Calculations on ordered Sn₀.₇₅Ge₀.₂₅S [R3, rhombohedral] with r2SCANh yield a theoretical direct gap E_g^dir of 2.08 eV, a theoretical SOC-corrected band gap of 2.05 eV, a mass density of 4.58 g/cm³ and an energy above the lowest-energy combination of other phases of 27 meV per atom. Measurements on Sn0.75Ge0.25S (Pnma) find a smallest direct gap of 1.31 eV (nanostructure, diffuse reflectance) and a band gap of 1.27 eV (nanostructure, diffuse reflectance). With PBEsol, with HSE06's band energies, we obtain for CuAlS₂ (copper aluminium disulphide) [Pmc2₁, orthorhombic] (carriers: electrons) an electron mobility along the highest-mobility axis (full matrix elements) of 550 cm²/(V s), an electron weighted mobility μ_w (mobility × DOS mass^(3/2)) of 75 cm²/(V s), a τ_m (electrons) of 86 fs, a magnitude of the Seebeck coefficient at an electron concentration of 10¹⁸ cm⁻³ in that model of 280 μV/K, a relative contribution of acoustic phonons to the resistivity for conduction electrons, to the nearest 5 per cent of 10 % and an electron density-of-states effective mass (HSE06) of 0.27 m_e. Calculations on MnIrSn [Cmcm] (gap: HSE06) with Meep, on r2SCAN yield a mask's best-focus shift between two pitches of 7.2 nm and a dense-line contrast of the mask of 94.3 %. Calculations on LiAl₃SnSb₂ (lithium aluminum tin antimonide) [Imm2, orthorhombic] with HSEsol yield a theoretical direct gap E_g^dir of 1.34 eV, a mass density of 4.16 g/cm³ and an energy above the lowest-energy combination of other phases of 40 meV per atom. Calculations on ordered In₀.₅Ga₀.₅S [R3m, rhombohedral] (temperature: 300) with r2SCAN+rVV10 yield a lattice thermal conductivity along the most conductive direction at 300 K (BTE, r2SCAN) of 21.70 W/(m·K), an isotropic average of the lattice thermal conductivity tensor at 300 K without isotopic disorder (phonon Boltzmann equation, r2SCAN meta-GGA) of 15.44 W/(m·K), a τ_4ph⁻¹/τ_tot⁻¹ for heat-carrying modes (r2SCAN-BTE, T = 300 K) of 13.1 %, a mean free path above which phonons carry half of the heat at 300 K (Boltzmann transport, r²SCAN) of 79.5 nm, a κ_L along a at 300 K (BTE, r2SCAN) of 21.70 W/(m·K) and a κ_lat,b (300 K, BTE, r2SCAN) of 21.70 W/(m·K). Calculations on Co₃SnGe₂ (cobalt tin germanide) [P6̄2m, hexagonal] with r²SCAN yield an E_form of 0.0 eV per atom. Calculations on Li4Cd2P2Se [P-3m1] with r2SCAN+D4 yield a compression modulus of 48 GPa. With r²SCAN, we obtain for B₂O₆PRb [I4₁/acd, tetragonal] a theoretical band gap of 6.4 eV. Calculations on Ge₂LiN₄Zn [I4̄, tetragonal] with r2SCAN+rVV10, from the Fermi surface yield an average plasma frequency of 1.59 eV. Calculations on TiV₂ intermetallic [P6/mmm, hexagonal] with r²SCAN yield a mass density of 5.62 g/cm³, an energy above the lowest-energy combination of other phases of 155 meV per atom, an E_coh per atom of 4.54 eV per atom and a Fermi-level density of states of 1.14 per eV per atom. Calculations on Cs₂SnO₃ (cesium stannate) [C2/m, monoclinic] with r²SCAN yield a volume of 24 Å3/atom. With GGA-PBEsol, we obtain for HfZr2TiHg4 [P4/mmm] a compression modulus of 120 GPa. With r²SCAN, we obtain for Lu₄Se₃Si [I4/mmm, tetragonal] a volume of 23 Å3/atom. Calculations on K₂S₃SeSnSr [Cc, monoclinic] with r²SCAN yield a volume of 29 Å3/atom. With r2SCAN+rVV10, we obtain for PdO₂ (palladium(IV) oxide) [Pbcn, orthorhombic] a mass density of 7.40 g/cm³, an energy above the lowest-energy combination of other phases of 20 meV per atom and an E_coh per atom of 3.87 eV per atom. In the lab, PdO2 (rutile, P42/mnm) shows a density of 7.44 g/cm³ (powder, pycnometric). Calculations on RuZn5 [I4/m] with GGA-PBEsol yield a mass density of 8.23 g/cm³, an energy above the lowest-energy combination of other phases of 14 meV per atom and a Fermi-level density of states of 0.45 per eV per atom. With r²SCAN, we obtain for Na4GaVO4 [R-3m] a volume of 14 Å3/atom. With r²SCAN, we obtain for Cu₃GaS₄ (copper gallium sulfide) [I4̄2m, tetragonal] a minimum plasma energy over polarizations of 3.61 eV, a second-highest principal plasma energy divided by the highest of 1, a solar absorptivity of a planar surface of 51 %, a T_vis (daylight, 200 nm thick film) of 24 %, a quasi-static Q_LSPR (−ε_1/ε_2) at 555 nm of 0.00 and a reflectivity R(λ = 555 nm) of 4 %. Calculations on Cu₃ZnGa₂ intermetallic [R3m, rhombohedral] with r²SCAN yield a modulus of elasticity in shear of 30 GPa and an elastic modulus (E) of 82 GPa. With r²SCAN, we obtain for Ta₃Ni₂Be₇ intermetallic [R3̄m, rhombohedral] a net magnetic moment μ of 0.0 μ_B/atom. Calculations on the (010) surface of Zr6S [F222] with r²SCAN yield a surface energy of 1.7 J/m². Calculations on ordered K₁.₅Na₁.₅Bi [P3̄m1, trigonal] with r2SCAN+rVV10 yield a fraction of the positive contribution to thermal expansion canceled by modes with negative Grüneisen parameters at 300 K (r2SCAN) of 0.00 % and an adiabatic compression heating coefficient at 300 K calculated with r²SCAN including dispersion of 24.5 K/GPa. With r²SCAN, we obtain for BaLaBiTe (barium lanthanum bismuth telluride) [P4/mmm, tetragonal] an E_form of -1.6 eV per atom. With r²SCAN, we obtain for Ca₃AlN (calcium aluminum nitride) [Pm3̄m, cubic] (spin-orbit: if heavy) a ρ(300 K) for 8 nm × 8 nm wire (r2SCAN, SOC-corrected where applicable) of 31.0 μΩ·cm.